[SevenNet-l3i5 (machine-learned potential)] Hf3Pt (Pm-3n): lowest Γ-point phonon frequency excluding acoustic modes (imaginary reported as negative) = 68.97 cm-1
[MACE-MPA-0 (machine-learned potential)] AgAlTiO4 (I-4): lowest Γ-point phonon frequency excluding acoustic modes (imaginary reported as negative) = 22.74 cm-1
[r²SCAN+D3(BJ)] C18H8N4O2 (P21/c), at a pressure of 2 GPa: lowest Γ-point phonon frequency excluding acoustic modes (imaginary reported as negative) = 37.87 cm-1
[MACE-MPA-0 (machine-learned potential)] La2In2Ge (Cmcm): lowest Γ-point phonon frequency excluding acoustic modes (imaginary reported as negative) = -35.25 cm-1
[DFT (PBEsol)] Cd3Mg3SSe5 (P3m1): lowest Γ-point phonon frequency excluding acoustic modes (imaginary reported as negative) = 22.26 cm-1
[MACE-MPA-0 (machine-learned potential)] SrRu2Sn2 (I4/mmm): lowest Γ-point phonon frequency excluding acoustic modes (imaginary reported as negative) = 67.26 cm-1
[Stillinger-Weber (force field)] CdHgZn4Se6 (P3m1): lowest Γ-point phonon frequency excluding acoustic modes (imaginary reported as negative) = 29.86 cm-1
[SevenNet-l3i5 (machine-learned potential)] Ag2CuPO4 (P1): lowest Γ-point phonon frequency excluding acoustic modes (imaginary reported as negative) = 52.48 cm-1
[DFT (PBEsol)] KO3Br (P21/m): lowest Γ-point phonon frequency excluding acoustic modes (imaginary reported as negative) = 45.23 cm-1, mean electronic dielectric constant ε∞ = 2.605, static refractive index n(0) averaged over directions = 1.614 [experiment: KO3Br (R3m): refractive index 1.678 (powder, at 589 nm, in the basal plane, grain immersion)]
[SevenNet-0 (machine-learned potential)] ordered Hf0.5Zr0.5NbO4 (Cm): lowest Γ-point phonon frequency excluding acoustic modes (imaginary reported as negative) = -55.63 cm-1
[GAM] ZnPo (P63mc): lowest Γ-point phonon frequency excluding acoustic modes (imaginary reported as negative) = 37.34 cm-1
[DFT (PBEsol)] Hg2Zn5S7 (I-4m2): lowest Γ-point phonon frequency excluding acoustic modes (imaginary reported as negative) = 16.54 cm-1
[DFT (PBEsol)] MnZn4Cd2 (I4/mmm) (remark: not the ground state): lowest Γ-point phonon frequency excluding acoustic modes (imaginary reported as negative) = 40.16 cm-1
[PET-MAD-S 1.6 (machine-learned potential)] ordered TaW0.8Mo0.2 (P4/mmm): lowest Γ-point phonon frequency excluding acoustic modes (imaginary reported as negative) = 40.38 cm-1
[MACE-MPA-0 (machine-learned potential)] PdAgCuS4 (Imma): lowest Γ-point phonon frequency excluding acoustic modes (imaginary reported as negative) = 31.84 cm-1
[DFT (PBEsol)] TiMnPt2 (P4/mmm): lowest Γ-point phonon frequency excluding acoustic modes (imaginary reported as negative) = 93.21 cm-1
[r2SCAN meta-GGA] SrMnAlIn2 (P4/mmm) (remark: not the ground state; doubtful): lowest Γ-point phonon frequency excluding acoustic modes (imaginary reported as negative) = 63.02 cm-1
[SevenNet-0+D3(BJ) (machine-learned potential)] Cd2InSbO6 (R3): lowest Γ-point phonon frequency excluding acoustic modes (imaginary reported as negative) = 88.59 cm-1
[r²SCAN+D3(BJ)] AsAt3 (R-3): lowest Γ-point phonon frequency excluding acoustic modes (imaginary reported as negative) = 32.79 cm-1
[PET-OMat-S (machine-learned potential)] HfV3O8 (C2/m): lowest Γ-point phonon frequency excluding acoustic modes (imaginary reported as negative) = 21.83 cm-1
[DFT (PBEsol)] Ti3Mo5 (P4/mmm): lowest Γ-point phonon frequency excluding acoustic modes (imaginary reported as negative) = 56.90 cm-1
[PET-OMAD-S (machine-learned potential)] HfRhPb (Pnma): lowest Γ-point phonon frequency excluding acoustic modes (imaginary reported as negative) = 51.91 cm-1
[PET-OMAD-S (machine-learned potential)] Nb6AlAu (Pm-3): lowest Γ-point phonon frequency excluding acoustic modes (imaginary reported as negative) = 89.18 cm-1
[rev-vdW-DF2] Ge3Se2Te (P3m1): lowest Γ-point phonon frequency excluding acoustic modes (imaginary reported as negative) = 59.14 cm-1
[HSE06 hybrid DFT] TiNiGe4 (F222): lowest Γ-point phonon frequency excluding acoustic modes (imaginary reported as negative) = -52.09 cm-1
[MACE-MPA-0 (machine-learned potential)] ZrRu3N4 (Cmmm): lowest Γ-point phonon frequency excluding acoustic modes (imaginary reported as negative) = -352.1 cm-1
[PET-OMat-S (machine-learned potential)] Y3Ge7 (Cmmm): lowest Γ-point phonon frequency excluding acoustic modes (imaginary reported as negative) = -27.26 cm-1
[r2SCAN meta-GGA] PbSiO4 (F-43m), on the lattice of SnSiO4: lowest Γ-point phonon frequency excluding acoustic modes (imaginary reported as negative) = -223.0 cm-1
[rVV10] C10H24N2NiO6 (C2), at a pressure of 4 GPa: lowest Γ-point phonon frequency excluding acoustic modes (imaginary reported as negative) = -40.77 cm-1
[DFT (PBEsol)] AuAlS2 (R3m): lowest Γ-point phonon frequency excluding acoustic modes (imaginary reported as negative) = -78.52 cm-1, strong optical absorption onset E_onset at 10 μm⁻¹ = 2.065 eV, R(589 nm) = 37.62 %, refractive index n (λ = 589 nm) = 4.104, absorption index k at 589 nm = 0.519, refractive index n (λ = 193 nm) = 2.626
[SevenNet-l3i5 (machine-learned potential)] GdCuO2 (P63/mmc): lowest Γ-point phonon frequency excluding acoustic modes (imaginary reported as negative) = 30.38 cm-1
[PET-OMAD-S (machine-learned potential)] ordered Ga0.25Al0.75Sb0.25As0.75 (P3m1): lowest Γ-point phonon frequency excluding acoustic modes (imaginary reported as negative) = 46.15 cm-1